DFT results

## V3Ni12Rh8B6 (Fm-3m)
r2SCAN results
formation energy per atom: -0.38 eV per atom

## CsLiBeTe2 (Cmme)
DD-r2SCANH with spin-orbit coupling results
DD-r²SCANH Eg(min. direct) − Eg(fundamental): 0.12 eV

## Cs6SbOBr (F-43m)
r2SCAN+rVV10 results
magnetic moment per atom: 0.00 μB per atom

## Tl2HgSnSe4 (I-42m)
HSE06 results
calculated band gap: 1.26 eV
expt.: band gap 1.26 eV